Q: What does revPBE give for the Ru-Pt-Ag-Al compound RuPtAgAl (#216)?
A: The DOS within ~0.2 eV of E_F is 0.953 states/eV per atom and the average Fermi velocity is 3.276 10⁵ m/s.

Q: What does DFT-PBE give for ordered Cd0.5Hg0.5Te (#187) (at p = 2 GPa)?
A: The average Fermi velocity is 3.529 10⁵ m/s.

Task: estimate the DFT-PBEsol result for AlBNAs (#156).
Answer: elastic stiffness coefficient c33 342.2 GPa, elastic stiffness coefficient c44 68.24 GPa, VRH Poisson's ratio 0.227, longitudinal acoustic velocity (polycrystalline average) 8.241 km/s, transverse wave speed c_T in a polycrystalline solid 4.899 km/s and θ_D from elastic constants 698.5 K

Task: estimate the PET-MAD-S 1.6 (machine-learned potential) result for ordered Cd0.5Zn0.5O (#115).
Answer: lowest q = 0 optical phonon frequency ν_opt (minus sign if imaginary) 101.3 cm^-1

Task: estimate the PW91 result for vanadium tantalum carbide (VTaC2) (#123) (remark: without LO-TO splitting).
Answer: highest phonon wavenumber at q = 0 (without LO–TO splitting) 676 cm^-1

Q: What does DFT-PBE give for Ta2O5 (Pmmn) (-1% uniaxial strain along [001])?
A: The effective mass of electrons is 0.42 m_0.

Q: What does DFT-PBE give for a freestanding sheet of MnBi2S2Te2?
A: The highest spin moment of any atom is 4.255 Bohr magnetons.

Q: What does DFT-PBEsol give for cubic barium metastannate (#221) (initial structure: P4mm)?
A: The relative energy E_rel (reference: Pm-3m structure) is -0.02 meV/atom.

Task: estimate the DFT (LDA) result for CuMnSb (I-4m2) (-4.5% uniaxial strain along [100]).
Answer: DOS within ~0.4 eV of E_F 0.478 states/eV per atom and highest spin moment of any atom 3.662 Bohr magnetons
Experiment gives unstrained CuMnSb (F-43m) an ordered moment of 3.4 μB (for Mn, 10 K, time-of-flight neutron powder diffraction refinement).

Q: What does SCAN give for Cs2HBr (#123)?
A: The V/N is 34.5 Å3/atom.

Task: estimate the MS2 result for NiAs-type TiTe (P63/mmc) (remark: doubtful: it includes the strain energy of another functional's geometry).
Answer: formation energy from the elements -0.70 eV/atom

Task: estimate the GFN1-xTB (tight binding) result for NbSi5C6 (P3m1) (on the lattice of GeSi5C6).
Answer: DOS within ~0.4 eV of E_F 0.285 states/eV per atom

Q: What does DFT-r2SCAN give for ordered Hf0.5Ti0.5N (#123)?
A: The V/N is 10.6 Å3/atom.

Task: estimate the DFT-PBEsol result for ScBiFe2O6 (R3).
Answer: formation energy from the elements -1.85 eV/atom

Q: What does DFT-r2SCAN give for Sb3B5As8 (#6) (using the Al3B5As8 cell parameters) (remark: doubtful)?
A: The DOS within ~0.4 eV of E_F is 0.240 states/eV per atom.

Q: What does DFT-PBE give for the W-Sn compound WSn2 (#180)?
A: The formation energy from the elements is 0.52 eV/atom.